compound	symmetry	system	method	result	experiment
Ru2CuAl6	No. 12	Immm-ordered	r2SCAN	volume per atom 16.5 Å³/atom	-
ordered Nb0.75Ta0.25Mo	No. 123	-	r2SCAN	ρ 10.50 g/cm3; nearest-neighbor distance averaged over all atoms 2.787 Å; unit-cell edge length a 3.215 Å; c-axis lattice parameter 12.91 Å; average of the 8 shortest interatomic distances from the Ta site 2.789 Å	-
Ru (ruthenium)	-	-	HSE12s	volume per atom 13.0 Å³/atom	volume = 13.57 Å³/atom (diffraction)
Cs2NaLi2Br5	No. 1	-	PBEsol	conduction-band effective mass 0.36 mₑ	-